Calculations on cesium potassium cadmium chloride (Cs$_{3}$K$_{3}$CdCl$_{8}$) (space group R$\bar{3}$m) with HSE06 yield a calculated minimum direct band gap of 5.41 eV and a calculated band gap with SOC of 5.36 eV.
With r2SCAN, we obtain for barium aluminum nitride (Ba$_{7}$Al$_{3}$N$_{2}$) (space group P2/m) a volume of 34.2 Å^3/atom.
With r2SCAN+rVV10, we obtain for 2,3-dihydroxysuccinic acid (space group P2$_{1}$) an energy above the ground-state hull of 133 meV per atom, an atomization energy per atom of 4.73 eV atom⁻¹ and a ρ$_{calc}$ of 1.88 g cm⁻³.
Calculations on strontium nickel antimonide (SrNi$_{5}$Sb$_{3}$) (space group Cmcm) with r2SCAN yield a real dielectric function ε$_{1}$(633 nm) of -5.3 and an imaginary relative permittivity (2nk) at 633 nm of 15.
With r2SCAN, we obtain for weberite-type TaY$_{3}$O$_{7}$ (space group C222$_{1}$) an elastic tensor component C$_{44}$ of 104 GPa, an elastic tensor component C$_{55}$ of 98.2 GPa and an elastic tensor component C$_{66}$ of 77.5 GPa.
With r2SCAN, we obtain for calcium iridium indium carbide (Ca$_{2}$IrInC) (space group P4/mmm) a shear modulus of 46.5 GPa, a Young's modulus E of 117 GPa, a ν of 0.26, a ρ$_{calc}$ of 6.49 g cm⁻³, a bulk modulus B of 71.8 GPa and a universal anisotropy index A^U of 4.9.
With r2SCAN, we obtain for Fe$_{3}$Sr$_{2}$O$_{3}$S$_{2}$ (space group Pbam) a slope of E$_{g}$ versus pressure of -26.0 meV/GPa, a calculated band-gap deformation potential dE_g/d ln V of 2.29 eV, a calculated slope of the minimum direct gap vs. ln(V/V$_{0}$) of 2.16 eV, a fractional change in magnetic moment per fractional change in volume of 0.09 and a bulk modulus B of 87.9 GPa.
With r2SCAN, we obtain for magnesium cobalt silicide (MgCoSi) (space group P4/nmm) an unscreened plasma frequency of 4.97 eV, a Fermi velocity v$_{F}$ (rms) of 6.06 ×10⁵ m/s, a λ × ρ$_{0}$ of 12.8 ×10⁻¹⁶ Ω m², a lowest Drude plasma frequency of 4.79 eV, a largest intraband plasma frequency of 5.30 eV and a ρ$_{0λ}$ along the best axis of 11.6 ×10⁻¹⁶ Ω m².
With r2SCAN, we obtain for nickel arsenide (Ni$_{2}$As) (space group Cmc2$_{1}$) an unscreened free-electron (Drude) plasma energy of 2.95 eV, a lowest principal unscreened plasma frequency of 2.81 eV, a ħω of the lowest plasmon of 20.22 eV, a −Re(ε)/Im(ε) at a wavelength of 633 nm of 0.18, a solar absorptance of an opaque sample of 41 % and a light transmittance τ$_{v}$ of a 10 nm layer of 23 %.
With r2SCAN+rVV10 shifted to the HSE06 gap, we obtain for potassium plutonium tin sulfide (KPuSnS$_{3}$) (space group P2$_{1}$/m) a calculated absorption onset relative to the band gap of 0.16 eV, a direct absorption edge (α = 10 μm⁻¹) of 2.89 eV, an absorption coefficient at 589 nm from direct transitions of 3.5 per μm and a limiting efficiency of a 0.5-micrometre-thick solar cell based on the direct absorption spectrum of 22.7 %.
With r2SCAN, we obtain for intermetallic MnPd$_{4}$In$_{3}$ (space group P4/mmm) an ε$_{2}$^inter(0.5 eV) of 32, an ε$_{2}$^inter(0.75 eV) of 9.7, an ε$_{2}$^inter(1 eV) of 5.2, an ε$_{2}$^inter(1.25 eV) of 4.0, an ε$_{2}$^inter(1.5 eV) of 4.9 and an ε$_{2}$^inter(2 eV) of 6.8.
With r2SCAN, we obtain for intermetallic La$_{2}$AgAl (space group P4/mmm) an elastic tensor component C$_{11}$ of 70.6 GPa, an elastic tensor component C$_{12}$ of 34.2 GPa, an elastic tensor component C$_{13}$ of 45.0 GPa, an elastic tensor component C$_{33}$ of 78.0 GPa, an elastic tensor component C$_{44}$ of 30.6 GPa and an elastic tensor component C$_{66}$ of 38.9 GPa.
With r2SCAN+rVV10, we obtain for barium titanium arsenide (Ba$_{4}$TiAs$_{4}$) (space group P4$_{2}$/nmc) an effective mass of holes in the a–b plane of 0.81 mₑ and a c-axis hole mass m$_{h}$,c of 0.82 mₑ.
With r2SCAN, we obtain for intermetallic SrMgPt$_{2}$Zn$_{2}$ (space group P$\bar{3}$m1) an absorption cross section per unit volume of a small sphere in water from 400 to 700 nm of 21 μm²/μm³ and an absorption cross section per unit volume of a small sphere in water from 700 to 1350 nm of 5.6 μm²/μm³.
Calculations on hafnium zirconium arsenide (HfZrAs$_{2}$) (space group P6$_{3}$mc) with r2SCAN yield a density of states at the Fermi energy including spin-orbit interaction of 0.31 per eV per atom.
Calculations on barium silver nitride (Ba$_{5}$Ag$_{2}$N) (space group Fmmm) with r2SCAN+rVV10 yield a shortest Ba–N bond length of 2.70 Å and a first-neighbor distance r(Ag–Ag) of 3.09 Å.
Calculations on AlAgP$_{2}$O$_{7}$ (space group P2$_{1}$/c) with r2SCAN yield a conduction-band effective mass of 0.56 mₑ.
Calculations on rubidium sodium silicide (RbNa$_{2}$Si$_{17}$) (space group Fd$\bar{3}$m) with r2SCAN yield a zz component of the Rb electric-field-gradient tensor in its principal axis system of 0.00 ×10²¹ V/m², a zz component of the Na electric-field-gradient tensor in its principal axis system of -0.23 ×10²¹ V/m², an EFG asymmetry parameter η at the Na site of 0.00, a magnitude of e²qQ/h at the Na site of 0.578 MHz and a position of the highest-frequency peak in the sodium NQR spectrum of 0.289 MHz.
With HSE06, we obtain for zinc carbodiimide (space group R$\bar{3}$m) a calculated minimum direct band gap of 4.76 eV and a calculated band gap with SOC of 3.43 eV. Measurements on ZnCN2 (I-42d) find a band gap of 4.32 eV (indirect gap).
With r2SCAN, we obtain for zirconium copper silicide (ZrCuSi) (space group I4/mmm) a number of electrons in occupied 4d states per Zr atom of 3.3, a band center ε_4d − E$_{F}$ of occupied Zr states of -2.05 eV, a number of electrons in occupied 3d states per Cu atom of 9.7, a band center ε_3d − E$_{F}$ of occupied Cu states of -3.55 eV, a number of electrons in occupied 3p states per Si atom of 3.1 and a band center ε_3p − E$_{F}$ of occupied Si states of -3.22 eV.
With r2SCAN, we obtain for Ba2OsH6 (space group Fm-3m) a conduction-band effective mass of 1.20 mₑ.
Calculations on intermetallic HfCu$_{8}$In$_{3}$ (space group R3m) with r2SCAN yield a number of electrons in occupied 5d states per Hf atom of 3.2, a band center ε_5d − E$_{F}$ of occupied Hf states of -3.07 eV, a number of electrons in occupied 3d states per Cu atom of 9.7, a band center ε_3d − E$_{F}$ of occupied Cu states of -3.46 eV, a number of electrons in occupied 5s states per In atom of 1.2 and a band center ε_5s − E$_{F}$ of occupied In states of -6.35 eV.
With r2SCAN, we obtain for intermetallic Pd$_{2}$CuZn (space group P4/mmm) a volume of 13.5 Å^3/atom.
With r2SCAN shifted to the HSE06 gap, we obtain for Ca4Sn3GeN8 (space group R-3m) an index of refraction at 589 nm for light polarized perpendicular to the c-axis of 2.66 and a refractive index along the c axis at 589 nm of 2.55.